Crystal; Space group; Functional; Cell volume per atom [A^3/atom]; experiment
metaboric acid; #33; r2SCAN+rVV10; 6.7; HBO2 (P21/c): volume = 8.88 Å³/atom (diffraction)
H6OsSr2; #225; r2SCAN+rVV10; 12.1; -
NbReTi2; #216; r²SCAN; 16.4; -
AgAs2Li5; #187; HSE; 16.6; -
LaZnPO; R-3m; r²SCAN; 18.5; -
CuHSc2; #119; r²SCAN; 15.0; -
LiLuNiSn; #216; r2SCAN+rVV10; 16.3; -
K2O9Ta2W; #143; r²SCAN; 13.4; -